Calculated properties

orthorhombic TiSi (Cmmm) by GGA-PBE (remark: without LO-TO splitting) => ω_max(Γ) 354 1/cm
trigonal TaTi₃Se₈ (P3̄m1) by GFN1-xTB (tight binding) (remark: doubtful: it relaxed to a cell whose proportions differ from the given one's by over 8%; without LO-TO splitting) => ω_max(Γ) 269 1/cm
Fe2Pt3Pd3 (P-4m2) by PET-OMat-S (machine-learned potential) (remark: without LO-TO splitting) => ω_max(Γ) 202 1/cm
cubic SrTiO₃ (Pm3̄m), cell parameters taken from SrZrO₃ by GGA-PBEsol (remark: without LO-TO splitting) => ω_max(Γ) 414 1/cm [lab value: unstrained SrTiO3 (cubic perovskite, Pm-3m): highest zone-centre phonon 546.1 cm⁻¹ (single crystal, 300 K, FTIR reflectivity)]
HfNiSn half-Heusler by DFT-LDA (remark: without LO-TO splitting) => ω_max(Γ) 235 1/cm
monoclinic ScMo₂Cr (P2/m) by SevenNet-0 (machine-learned potential) (remark: without LO-TO splitting) => ω_max(Γ) 236 1/cm
tetragonal ordered CoGe₀.₅Si₀.₅ (P4/mmm), cell parameters taken from Ru₂GeSi by PET-OMat-S (machine-learned potential) (remark: without LO-TO splitting) => ω_max(Γ) 265 1/cm
rutile TiO2 (P42/mnm), -1.2% biaxial strain in the (100) plane by GGA-PBEsol (remark: without LO-TO splitting) => ω_max(Γ) 801 1/cm [lab value: unstrained TiO2 (rutile, P42/mnm): highest zone-centre phonon 826 cm⁻¹ (Raman)]